Y2ScInN4 (I4/mmm) (at a pressure of 3 GPa) was studied in DFT (r2SCAN), where its cell volume per atom equals 13.2 Å^3/atom.
Ti2Sn (P6_3/mmc) ((0001) in-plane biaxial strain of +3%) was studied in r2SCAN-L, where its cell volume per atom equals 19.1 Å^3/atom. In the lab, unstrained Ti2Sn (P63/mmc) shows a volume of 17.81 Å³/atom (diffraction).